When FeB-type NiY (Pnma, no. 62) is calculated with PBE, the N(E) within ~0.2 eV of E_F is 0.741 states/eV per atom.
When Al2Ni2CoTi (Amm2, no. 38) is calculated with PBEsol, the N(E) within ~0.2 eV of E_F is 0.645 states/eV per atom.
When a (101)-oriented Co2SrAs2 surface (I4/mmm, no. 139) (7.5 Å thick film) is calculated with vdW-DF-cx, the N(E) within ~0.2 eV of E_F is 0.551 states/eV per atom and the maximum atom-resolved spin moment is 0.001 Bohr magnetons.
When a (001)-oriented C54 TiSi2 surface (4.3 Å thick film) is calculated with WC, the N(E) within ~0.2 eV of E_F is 0.780 states/eV per atom.
We ran r2SCAN on the (110) surface of TiVGe2Si2 (F222) (8.4 Å film) and found that its N(E) within ~0.2 eV of E_F is 0.713 states/eV per atom.
When a (001)-oriented alpha-MoSi2 surface (I4/mmm, no. 139) (7.8 Å thick film) is calculated with PBEsol, the N(E) within ~0.2 eV of E_F is 0.478 states/eV per atom.
We ran PBE on B2 AlFe and found that its N(E) within ~0.2 eV of E_F is 1.111 states/eV per atom, its mean magnitude of the group velocity on the Fermi surface is 3.085 10⁵ m/s, its spin polarization near E_F is -75.17 % and its maximum atom-resolved spin moment is 0.749 Bohr magnetons. As measured, it has an ordered moment of 0 μB (for Fe).
When MoSi2-type CuHf2 is calculated with revPBE, the N(E) within ~0.2 eV of E_F is 0.484 states/eV per atom and the mean magnitude of the group velocity on the Fermi surface is 4.283 10⁵ m/s.
We ran LDA on a (0001)-oriented hcp Rh surface (15.2 Å thick film) and found that its N(E) within ~0.2 eV of E_F is 1.751 states/eV per atom.
We ran BLYP on the (100) surface of BaSi (Cmcm) (9.9 Å film) and found that its N(E) within ~0.2 eV of E_F is 0.697 states/eV per atom.
We ran revPBE on the (110) surface of L10 TiGa (P4/mmm) (9.8 Å film) and found that its N(E) within ~0.2 eV of E_F is 0.811 states/eV per atom.
We ran PBEsol on the (001) surface of Ni2Cu3 (Immm) (6.3 Å film) and found that its N(E) within ~0.2 eV of E_F is 1.241 states/eV per atom and its maximum atom-resolved spin moment is 0.408 Bohr magnetons.
We ran WC on a (11-20)-oriented Au2Sr surface (P6/mmm, no. 191) (7.2 Å thick film) and found that its N(E) within ~0.2 eV of E_F is 0.271 states/eV per atom.
We ran LDA on a (001)-oriented FeB surface (Pnma, no. 62) (7.9 Å thick film) and found that its N(E) within ~0.2 eV of E_F is 0.661 states/eV per atom, its spin polarization near E_F is -38.06 % and its maximum atom-resolved spin moment is 2.048 Bohr magnetons.
We ran r2SCAN on a (110)-oriented Al2VSc surface (Pmmm, no. 47) (9.1 Å thick film) and found that its N(E) within ~0.2 eV of E_F is 1.049 states/eV per atom.
We ran PBE+D3(BJ) on TiSnS4 (P2/m) and found that its N(E) within ~0.2 eV of E_F is 0.158 states/eV per atom.